{"formula": "Bi4Sb2Te9", "case": "free-standing 2D crystal", "xc": "PBEsol", "mh* (harmonic average over directions) [m0]": 0.493}
{"formula": "sinoite (disilicon dinitride oxide)", "case": "(1 1 0) surface, 14.2 Å thin film", "xc": "RPBE", "remark": "doubtful: it includes the strain energy of another functional's geometry", "E_surf [J m-2]": 1.8}
{"formula": "WMoSe4", "sg": "Pmma", "case": "S_Se center (next to 2 Mo and 1 W), 1 in every 16 substituted", "xc": "MACE-MPA-0+D3(BJ) (machine-learned potential)", "ΔE_sub [eV]": -0.4}
{"formula": "niobium tetrabromide (NbBr4)", "sg": "C2/m", "xc": "PBE+D3(BJ)", "volume per atom [Å^3/atom]": 29, "experiment": "volume 28.93 Å³/atom (298 K, diffraction)"}
{"formula": "AlGa2B3N6", "sg": "Cm", "case": "(0 1 0) surface, 12.9 Å thin film", "xc": "HSE03", "remark": "doubtful: the cells may differ in a second way, such as a distortion that only some of them made, so their differences needn't come from the stated change", "electron affinity χ [eV]": 2.7}
{"formula": "BiInSe3", "sg": "C2/m", "case": "free-standing 2D crystal, layer count 1", "xc": "optB88-vdW", "remark": "doubtful: it includes the strain energy of another functional's geometry", "enthalpy of formation [eV atom⁻¹]": -0.4}
{"formula": "Ge5Si3", "sg": "Pmm2", "case": "As_Ge center (next to 4 Ge), 1 in every 20 substituted", "xc": "LDA", "remark": "doubtful: it includes the strain energy of another functional's geometry", "ΔE_sub [eV]": 0.7}
{"formula": "Cd2HgZn2Se5", "sg": "Cm", "xc": "PBE", "volume per atom [Å^3/atom]": 27}
{"formula": "Pb5Se2Te3", "sg": "C2/m", "xc": "PBEsol", "volume per atom [Å^3/atom]": 31}
{"formula": "GaAlP2", "sg": "P-4m2", "case": "Ge_Al center, 1 in every 8 substituted", "xc": "PBEsol", "remark": "doubtful: it includes the strain energy of another functional's geometry", "ΔE_sub [eV]": 2.0}
{"formula": "tantalum diselenide (TaSe2)", "case": "neutral V_Ta center in a sheet, 36-atom supercell, Ta-rich conditions", "xc": "PBEsol", "remark": "doubtful: it includes the strain energy of another functional's geometry", "E_f [eV]": 4.8}
{"formula": "WMoC", "sg": "Pna2_1", "xc": "MACE-MPA-0 (machine-learned potential)", "Voigt–Reuss–Hill shear modulus [GPa]": 128.0, "Young's modulus (Voigt–Reuss–Hill average) [GPa]": 340.9, "Poisson's ratio (Voigt–Reuss–Hill average)": 0.332, "polycrystalline longitudinal sound velocity [km s⁻¹]": 6.295, "transverse sound velocity vt of the polycrystalline aggregate [km s⁻¹]": 3.159, "Debye temperature (elastic) [K]": 453.4}